Calculated properties

PBE+D3(BJ) gives Al6P3Sb2As (C2, #5) (remark: doubtful: it includes the strain energy of another functional's geometry) an E_mix (ref. Al2PSb and Al2PAs, both P-4m2) of 4.649 meV atom⁻¹. PBE predicts that a thin film exposing the (001) face of lithium iodide (LiI) (about 15 Å thick, with Na for the outermost Li) has a VBM depth below vacuum of 5.71 eV. LAK gives the (010) surface of bismuth antimonide (BiSb) (P21/m, #11) (13.4 Å film) a calculated band-gap energy of 0.00 eV. LDA predicts that the V_Ti^0 defect (site 3 of 3) in Ti3SrBa2O9 (P4mm, #99) (30-atom cell) (remark: doubtful: the moment doesn't fit the electron count, so bands are partly filled on this k-mesh) has a calculated largest gap near EF of 1.649 eV and a calculated gap between the highest occupied and lowest unoccupied levels of 0.000 eV. r²SCAN gives the Mn_Zn defect (site 2 of 3) in ordered Mg0.5Zn0.5O (Cm, #8) (1 in 6) a total spin magnetic moment of the cell of 5 μ_B and a largest atomic spin magnetic moment of 3.949 μ_B. PET-MAD-S 1.6 (machine-learned potential) gives rocksalt barium sulfide (001) (16.1 Å film) a specific surface energy of 0.38 J/m2. PBE predicts that the V_Co^0 defect in fluorite-type cobalt disilicide (Fm-3m, #225) (24-atom cell) has a density of states N(E) averaged over approximately EF ± 0.4 eV of 0.354 states/eV per atom. SevenNet-l3i5 (machine-learned potential) gives ordered Zr0.25Ti0.75O2 (010) (Cmmm, #65) (9.8 Å film) a specific surface energy of 0.72 J/m2. PBE gives SnCaTe2 (P4/mmm, #123) a GH of 22.36 GPa, an E_Hill of 56.31 GPa, a Poisson's ratio (Voigt–Reuss–Hill average) of 0.259, a longitudinal sound speed in the polycrystalline material of 3.632 km s⁻¹, a transverse sound velocity vt of the polycrystalline aggregate of 2.071 km s⁻¹ and a Debye temperature from elastic constants of 213.7 K. PBE predicts that CuAl2 (P-3m1, #164) has a density of states N(E) averaged over approximately EF ± 0.4 eV of 0.267 states/eV per atom. PET-OMat-S (machine-learned potential) gives Al2NiRu (110) (P4/mmm, #123) (8.4 Å film) a specific surface energy of 1.88 J/m2. PBE predicts that Ge2N2O (Cmc21, #36) has a calculated band-gap energy of 2.58 eV. PBE predicts that ordered Cd0.25Hg0.25Zn0.5Se (Pm, #6) has a volume per atom of 26.8 Å³ per atom. r²SCAN predicts that InScYN3 (100) (Imm2, #44) (8.4 Å film) has a specific surface energy of 2.44 J/m2. PBE predicts that SnSi2Ge3 (11-20) (P3m1, #156) (6.2 Å film, hydrogen-capped) has a VBM depth below vacuum of 4.73 eV. TPSS predicts that wurtzite indium nitride (10-10) (12.3 Å film) has a CBM depth below vacuum of 4.78 eV. As measured, InN (P63mc) has an electron affinity of 5.8 eV. r²SCAN+rVV10 gives the Al_In^0 defect in ordered In0.5Al0.5Sb (R3m, #160) (28-atom cell) a calculated largest gap near EF of 1.004 eV and a calculated gap between the highest occupied and lowest unoccupied levels of 1.004 eV. PBEsol predicts that the Zn_P^0 defect in lithium zinc thiophosphate (LiZnPS4) (I-4, #82) (35-atom cell) has a calculated largest gap near EF of 2.257 eV and a calculated gap between the highest occupied and lowest unoccupied levels of 0.000 eV. Measurements on undoped LiZnPS4 (I-4) find an optical gap of 3.38 eV (at an unstated temperature). PBEsol predicts that tetragonal hafnia (100) (10.7 Å film) has a CBM depth below vacuum of 2.00 eV. Experimentally, HfO2 (phase not stated) has an electron affinity of 2.5 eV. LDA predicts that a 2D sheet of ordered WTe0.25Se1.75 has an average nearest-neighbour interatomic distance of 2.536 Å, an out-of-plane distance between the outermost atoms of 3.747 Å, a lattice parameter along the a axis of 6.506 Å, a cell length b of 11.81 Å, an average bond length from Te to its 3 closest atoms of 2.766 Å and an average bond length from Se to its 3 closest atoms of 2.543 Å. WC gives a 2D sheet of alpha-titanium trichloride (2 layers) a density of states N(E) averaged over approximately EF ± 0.2 eV of 0.668 states/eV per atom, a spin polarization near the Fermi level of 99.93 % and a largest atomic spin magnetic moment of 0.801 μ_B. rev-vdW-DF2 gives a 2D sheet of ReMoS4 (C2/m, #12) (1 layer) an energy of cleavage of 0.43 J/m2. PBE gives nickel monosilicide (NiSi) (Pmmn, #59) a volume per atom of 11.7 Å³ per atom. In experiments on NiSi (Pnma), the volume is 12.15 Å³/atom (diffraction). PET-OMAD-S (machine-learned potential) gives the V_N^0 defect (next to 6 Zr) in Zr2HfN3 (P-3m1, #164) (24-atom cell, from the pure elements) a formation energy of 3.13 eV. HSE03 predicts that the (11-20) surface of Al2PAs (R3m) (6.0 Å film) has a calculated band-gap energy of 0.81 eV. revPBE gives the (010) surface of baddeleyite (zirconium dioxide) (10.5 Å film) a VBM depth below vacuum of 3.58 eV. PBE gives MnP-type nickel germanide (010) (5.2 Å film) an average nearest-neighbour interatomic distance of 2.331 Å, a film thickness (nucleus to nucleus) of 3.354 Å and a minimum distance between any two atoms of 2.328 Å. PBE predicts that zincblende zinc sulphide (F-43m, #216) has a volume per atom of 20.2 Å³ per atom. In the lab, it shows a volume of 20.51 Å³/atom (diffraction). PBE predicts that In2ScN3 (100) (Cmc21, #36) (5.3 Å film) has a specific surface energy of 1.34 J/m2. PBEsol predicts that P substituting for C (site 6 of 6) in TiSiC2 (P3m1) (1 in 24) has a substitution energy E_sub of 0.97 eV. PW91 predicts that WGeSi (110) (I4mm, #107) (11.5 Å film) has a vacuum work function of 4.36 eV. PW91 gives the V_Li^0 defect (next to 4 Li and 4 Sb) in lithium antimonide (Li3Sb) (Fm-3m, #225) (32-atom cell) (remark: doubtful) a calculated largest gap near EF of 0.819 eV. Experimentally, undoped Li3Sb (β, Fm-3m) has a band gap of 1.25 eV.